## antiperovskite HgMn3N (Pm-3m, cubic)
HSE results
remark: not the ground state
formation energy: -0.26 eV/atom

## ZnAuMg (Pm, monoclinic)
AM05 results
remark: doubtful: it includes the strain energy of another functional's geometry
formation energy: -0.31 eV/atom

## Ir3Rb2CsO6 (Cm, monoclinic)
MACE-MPA-0 (machine-learned potential) results
volume: 15.3 Å³/atom

## HfMgF6 (R-3, rhombohedral)
revPBE0+SOC results
volume: 16.2 Å³/atom

## CuPtPS2 (Cmc2_1, orthorhombic)
GGA-PBEsol results
bulk modulus: 136 GPa

## niobium gallium carbide MAX phase
r²SCAN+D3(BJ)-ATM results
volume: 14.3 Å³/atom

## BiTlF6 (R-3)
TPSSh results
volume: 19.9 Å³/atom

## InVO4 (indium orthovanadate) (Cmcm, orthorhombic)
r²SCAN results
volume: 13.6 Å³/atom
experiment: volume = 13.53 Å³/atom (diffraction)

## CaGeAs2O8 (C2/m, monoclinic)
GGA-PBEsol results
elastic Debye temperature: 479.1 K

## Al2Ni3CuHf2 (P-4m2, tetragonal)
PET-OMat-S (machine-learned potential) results
lowest optical phonon at the zone centre (negative if imaginary): 50.27 cm⁻¹

## VAgAl2 (P4/mmm)
PET-OMAD-S (machine-learned potential) results
volume: 14.9 Å³/atom

## Ga2Ru (Fddd, orthorhombic)
GGA-PBEsol results
remark: without LO-TO splitting
highest zone-center phonon frequency: 294 cm-1

## WGe (P2_13, cubic), -1.5% uniaxial strain along [111]
LDA+SOC results
calculated band gap: 0.00 eV

## CO2 (carbon dioxide) (P4_2/mnm, tetragonal), at 4 GPa
SevenNet-0+D3(BJ) (machine-learned potential) results
lowest optical phonon at the zone centre (negative if imaginary): 133.6 cm⁻¹

## NbHf2LuO8 (I-4, tetragonal)
HSE results
density: 9.135 g/cm³
mean distance to the nearest neighbour: 1.988 Å
lattice constant a: 5.113 Å
lattice constant c: 10.47 Å
mean distance from the Lu site to its 4 nearest neighbours: 2.230 Å

## Zr6AuSn (Pm-3)
r²SCAN+D3(BJ)+SOC results
formation energy: -0.45 eV/atom